First-principles data

HSE06 run on LaYO3 (Ibca), (101) surface, ending in YO2 over La2O2, from the bulk band edges finished: ionization energy = 5.30 eV
HSE06 run on (1 0 0) olivine Mn₂GeS₄ surface, top layer Mn, then 2 S, from the bulk band edges finished: ionization energy = 6.62 eV
HSE06 run on (1 -1 3) Cu6 La4 Mn1 S10 surface (P-1, #2), top layer 2 S, then La, from the bulk band edges finished: ionization energy = 5.04 eV
HSE06 run on (1 0 1) AgC₅O₃NH₄S surface (C2, #5), top layer O, then H, from the bulk band edges finished: ionization energy = 6.83 eV
r2SCAN+rVV10 run on (10-11) As2 Ba1 Sr1 surface (P-62m, #189), top layer a half layer of Sr, then BaAs, from the bulk band edges finished: ionization energy = 2.94 eV
r²SCAN run on wurtzite-stannite Cu2HgGeS4 (Pmn21), (010) surface, ending in 2 S over 2 Cu, from the bulk band edges finished: ionization energy = 5.16 eV
r2SCAN+rVV10 run on Ca6ZrSe8 (Fm-3m), (100) surface, ending in Se over Ca4Se2, from the bulk band edges finished: ionization energy = 5.11 eV
HSE06 run on (1 0 -1) Ba5 O6 Sr1 surface (C2/m, #12), top layer Ba5 O6 Sr1, then Ba5 O6 Sr1, from the bulk band edges finished: ionization energy = 4.01 eV
HSE06 run on CaCO3 (P321), (0001) surface, ending in half a plane of Ca over CO3, from the bulk band edges finished: ionization energy = 6.73 eV
HSE06 run on MgZnO2 (Pmc21), (100) surface, ending in ZnO over MgO, from the bulk band edges finished: ionization energy = 7.62 eV
r²SCAN run on (0 0 1) Ge2 N6 Sr5 surface (C2/c, #15), top layer Sr, then N, from the bulk band edges finished: ionization energy = 2.24 eV
HSE06 run on (0 0 1) As1 In2 P1 surface (I-42d, #122), top layer a half layer of In, then AsP, from the bulk band edges finished: ionization energy = 4.98 eV
HSE06 run on Ru2Ge3 (P-4c2), (100) surface, ending in Ge over 2 Ru, from the bulk band edges finished: ionization energy = 4.51 eV
r2SCAN+rVV10 run on (1 0 0) Mg1 Se2 Zn1 surface (Pmn2₁, #31), top layer Mg1 Se2 Zn1, then Mg1 Se2 Zn1, from the bulk band edges finished: ionization energy = 6.21 eV
r²SCAN run on scheelite-type BaWO4 (I41/a), (110) surface, ending in O over O, from the bulk band edges finished: ionization energy = 7.52 eV
HSE06 run on (1 1 0) F6 La1 Sc1 surface (Fm-3m, #225), top layer 2 F, then LaScF₂, from the bulk band edges finished: ionization energy = 11.34 eV
HSE06 run on C2H6CdO6 (P21/c), (100) surface, ending in HO2 over C, from the bulk band edges finished: ionization energy = 8.28 eV
r²SCAN run on (0 1 1) Hf1 La2 Se5 surface (Pnma, #62), top layer La, then Se, from the bulk band edges finished: ionization energy = 4.29 eV
r2SCAN+rVV10 run on (1 0 0) P2 S7 surface (P2₁/c, #14), top layer S, then S, P, S, S and S, from the bulk band edges finished: ionization energy = 6.53 eV
HSE06 run on (1 0 0) Ga2 Mg1 O8 V3 surface (C2/m, #12), top layer MgVO₄, then Ga, from the bulk band edges finished: ionization energy = 5.71 eV
HSE06 run on (0001) ilmenite-type CaSnO₃ surface, top layer Ca, then 3 O, from the bulk band edges finished: ionization energy = 5.15 eV [experimental value: CaSnO3 (Pnma): ionisation energy 8.305 eV (film, 12 nm, in situ UPS)]
HSE06 run on Ca4MnF10 (R-3m), (0001) surface, ending in F over Ca, F, F, Ca, F and F, from the bulk band edges finished: ionization energy = 7.22 eV
r²SCAN run on Ba2Sn (Pnma), (001) surface, ending in Ba over Sn, from the bulk band edges finished: ionization energy = 2.12 eV
r2SCAN+U run on (0 1 0) O4 W1 Y1 surface (Cmmm, #65), top layer O, then YWO₂, from the bulk band edges finished: ionization energy = 6.14 eV
HSE06 run on (0 0 1) Ba1 In2 Se4 surface (Fddd, #70), top layer a half layer of Ba, then Se, from the bulk band edges finished: ionization energy = 4.74 eV
r²SCAN run on (0 1 0) O9 P3 Pr1 surface (C222₁, #20), top layer 2 O, then 2 P, from the bulk band edges (remark: 4f levels left out) finished: ionization energy = 10.41 eV
r²SCAN run on marcasite FeTe2 (Pnnm), (101) surface, ending in Te over Fe, from the bulk band edges finished: ionization energy = 4.55 eV
HSE06 run on MgZn3F8 (Cm), (100) surface, ending in F over Zn and F, from the bulk band edges finished: ionization energy = 9.68 eV
HSE06 run on (1 0 0) C₆H₁₂N₂NiO₆ surface (P2₁, #4), top layer H (out of CH₂), then a half layer of H, OH (out of COH), C (out of COH), a half layer of H, CH (out of CH₂), C, H and N, from the bulk band edges finished: ionization energy = 6.19 eV
r2SCAN+rVV10 run on Sr3SbP (Pnma), (100) surface, ending in 2 Sr over Sb, from the bulk band edges finished: ionization energy = 2.52 eV
r²SCAN run on (10-10) O1 Zn1 surface (P6₃mc, #186), top layer O1 Zn1, then O1 Zn1, from the bulk band edges finished: ionization energy = 6.09 eV [experimental value: O1 Zn1 (zincite, P63mc): ionisation energy 7.8 eV (film, nanostructure, nanocrystalline coating, surface not cleaned in vacuum, XPS valence band edge)]
r2SCAN+rVV10 run on (1 1 0) Cd1 Mg1 Te4 Zn2 surface (I-42m, #121), top layer Zn₂Te₂, then MgCdTe₂, from the bulk band edges finished: ionization energy = 5.70 eV